* Ni3SeS in P3, #143, superlattice with a 3 + 3 repeat: GGA-PBEsol volumetric mass density 6.964 g cm⁻³, mean nearest-neighbor separation 2.256 angstrom, lattice constant a 5.798 angstrom, lattice parameter c 7.055 angstrom, average distance from S to its 6 nearest neighbors 2.252 angstrom, average distance from Se to its 6 nearest neighbors 2.339 angstrom
* cubic SrSnO3 in Pm-3m: GGA-PBE volumetric mass density 6.089 g cm⁻³, mean nearest-neighbor separation 2.224 angstrom, lattice constant a 4.109 angstrom, average distance from Sn to its 6 nearest neighbors 2.054 angstrom [observed: SrSnO3 (orthorhombic, Pnma): density 6.56 g/cm³ (powder, X-ray density)]
* ZrWN2 in P-3m1, 1 + 1 superlattice: GGA-PBEsol volumetric mass density 11.56 g cm⁻³, mean nearest-neighbor separation 2.208 angstrom, lattice constant a 2.923 angstrom, lattice parameter c 5.884 angstrom, average distance from W to its 6 nearest neighbors 2.176 angstrom, average distance from Zr to its 6 nearest neighbors 2.304 angstrom
* CsCl-type RbCl: GGA-PBE volumetric mass density 3.151 g cm⁻³, mean nearest-neighbor separation 3.459 angstrom, lattice constant a 3.994 angstrom, average distance from Rb to its 8 nearest neighbors 3.459 angstrom [observed: RbCl (cubic, Fm-3m): density 2.76 g/cm³ (298 K)]
* Mn2Cd2AsPI2 in P3m1, #156, superlattice with a 2 + 2 repeat: GGA-PBE volumetric mass density 5.865 g cm⁻³, mean nearest-neighbor separation 2.722 angstrom, lattice constant a 3.961 angstrom, lattice parameter c 28.94 angstrom, average distance from P to its 3 nearest neighbors 2.435 angstrom, average distance from As to its 3 nearest neighbors 2.577 angstrom
* PtPdSe4 in P2/m: PBE+D3(BJ) volumetric mass density 8.741 g cm⁻³, mean nearest-neighbor separation 2.518 angstrom, lattice constant a 4.764 angstrom, lattice parameter b 3.768 angstrom, lattice parameter c 6.535 angstrom, conventional-cell β 90.31 deg
* Al2PAs in P-4m2: GGA-PBEsol volumetric mass density 3.065 g cm⁻³, mean nearest-neighbor separation 2.400 angstrom, lattice constant a 3.942 angstrom, lattice parameter c 5.574 angstrom, average distance from Al to its 4 nearest neighbors 2.414 angstrom
* ordered In0.25Ga0.25Al0.5N in Pm, #6, superlattice with a 1 + 1 repeat: GGA-PBEsol volumetric mass density 5.165 g cm⁻³, mean nearest-neighbor separation 1.923 angstrom, lattice constant a 5.241 angstrom, lattice parameter b 3.221 angstrom, lattice parameter c 5.610 angstrom, conventional-cell β 90.35 deg
* zincblende GaAs in F-43m, #216: GGA-PBE volumetric mass density 5.059 g cm⁻³, mean nearest-neighbor separation 2.489 angstrom, lattice constant a 5.748 angstrom, average distance from As to its 4 nearest neighbors 2.489 angstrom [observed: density 5.3 g/cm³ (298 K), a = 5.65 Å (zincblende, 298 K)]
* HfTiBC in Pc, #7, superlattice with a 2 + 2 repeat: GGA-PBEsol volumetric mass density 9.478 g cm⁻³, mean nearest-neighbor separation 2.007 angstrom, lattice constant a 5.932 angstrom, lattice parameter b 4.797 angstrom, lattice parameter c 6.137 angstrom, conventional-cell β 90.03 deg
* orthorhombic PdSi: GGA-PBEsol volumetric mass density 7.652 g cm⁻³, mean nearest-neighbor separation 2.432 angstrom, lattice constant a 5.550 angstrom, lattice parameter b 3.458 angstrom, lattice parameter c 6.084 angstrom, average distance from Si to its 8 nearest neighbors 2.569 angstrom [observed: density 7.62 g/cm³ (MnP type, X-ray density), a = 5.617, b = 3.391, c = 6.153 Å (diffraction, on the paper's own axes)]
* RbLiS in P4/nmm, #129: r²SCAN volumetric mass density 2.934 g cm⁻³, mean nearest-neighbor separation 2.801 angstrom, lattice constant a 4.409 angstrom, lattice parameter c 7.247 angstrom, average distance from S to its 4 nearest neighbors 2.544 angstrom [observed: a = 4.424, c = 7.255 Å (diffraction)]
* ZrSnS2SeTe in P3m1, #156, superlattice with a 1 + 1 repeat: PBE+D3(BJ) volumetric mass density 5.343 g cm⁻³, mean nearest-neighbor separation 2.653 angstrom, lattice constant a 3.765 angstrom, lattice parameter c 12.17 angstrom, average distance from Sn to its 6 nearest neighbors 2.661 angstrom, average distance from Zr to its 6 nearest neighbors 2.727 angstrom
* TcNi in P4/mmm, #123, superlattice with a 3 + 3 repeat: GGA-PBE volumetric mass density 10.24 g cm⁻³, mean nearest-neighbor separation 2.549 angstrom, lattice constant a 2.663 angstrom, lattice parameter c 10.74 angstrom, average distance from Tc to its 12 nearest neighbors 2.675 angstrom, average distance from Ni to its 12 nearest neighbors 2.567 angstrom
* ordered CoCuAl0.5Ga0.5As in P21, #4, superlattice with a 2 + 2 repeat: GGA-PBE volumetric mass density 7.230 g cm⁻³, mean nearest-neighbor separation 2.353 angstrom, lattice constant a 5.868 angstrom, lattice parameter b 5.911 angstrom, lattice parameter c 6.509 angstrom, conventional-cell β 90.04 deg
* ZnCdHg4S2Te4 in P3m1, #156, superlattice with a 1 + 1 repeat: GGA-PBE volumetric mass density 6.720 g cm⁻³, mean nearest-neighbor separation 2.705 angstrom, lattice constant a 4.480 angstrom, lattice parameter c 22.10 angstrom, average distance from Cd to its 4 nearest neighbors 2.720 angstrom, average distance from Zn to its 4 nearest neighbors 2.645 angstrom